Simulation summary

We ran PET-OMat-S+D3(BJ) (machine-learned potential) on rhombohedral Cd4S3Se (R3m) and found that its volume is 26.0 Å3/atom. We ran SevenNet-l3i5 (machine-learned potential) on monoclinic TiNb2TaO8 (Pm) and found that its volume is 11.9 Å3/atom. When hexagonal TiHfSi (P63/mmc) is calculated with PET-MAD-S 1.6 (machine-learned potential), the volume is 16.7 Å3/atom. When rhombohedral Sn3Ge3N8 (R3) is calculated with PET-OMAD-S (machine-learned potential), the volume is 13.1 Å3/atom. We ran DFT-PBE on orthorhombic Ti3Al5 (Pmmm) and found that its volume is 16.0 Å3/atom. We ran PET-OMat-S+D3(BJ) (machine-learned potential) on tetragonal ZnSnO2 (P4mm) (under an applied pressure of 4 GPa) and found that its volume is 14.7 Å3/atom. When cubic MgSn2TeO6 (Fm-3m) is calculated with DFT-r2SCAN, the volume is 12.5 Å3/atom. When tetragonal SnSiGe2 (I-42d) is calculated with DFT-PBE, the volume is 25.6 Å3/atom. We ran DFT-PBEsol on tetragonal NaCuZnO2 (I4mm) (under an applied pressure of 7.5 GPa) and found that its volume is 11.3 Å3/atom. When orthorhombic TiPdSi2 (Pmn21) ((001) in-plane biaxial strain of -3%) is calculated with PET-OMat-S (machine-learned potential), the volume is 14.1 Å3/atom. We ran MACE-MPA-0 (machine-learned potential) on cubic KTiHf2O6 (Fm-3m) and found that its volume is 13.8 Å3/atom. We ran ADP (force field) on fcc elemental chromium and found that its volume is 13.4 Å3/atom. In experiments on it, the volume is 12.46 Å³/atom (diffraction). When trigonal In3Al3As2Sb4 (P3m1) is calculated with PET-MAD-S 1.6 (machine-learned potential), the volume is 30.0 Å3/atom. When body-centered cubic gold is calculated with EAM (force field), the volume is 16.7 Å3/atom. When Au (Fm-3m) is measured, the volume is 16.88 Å³/atom (293 K, diffraction). When tetragonal SrCaPI (P4/mmm) is calculated with DFT-PBEsol, the volume is 30.0 Å3/atom. When monoclinic Sr2Bi2O5 (P21/c) is calculated with MACE-MPA-0 (machine-learned potential), the volume is 18.3 Å3/atom.